delta-NW (P-6m2)
functional: the RPA on the bulk modulus (on r²SCAN's orbitals)
B0 (RPA): 396 GPa
experiment: bulk modulus 342 GPa (powder, hydrostatic volume compression)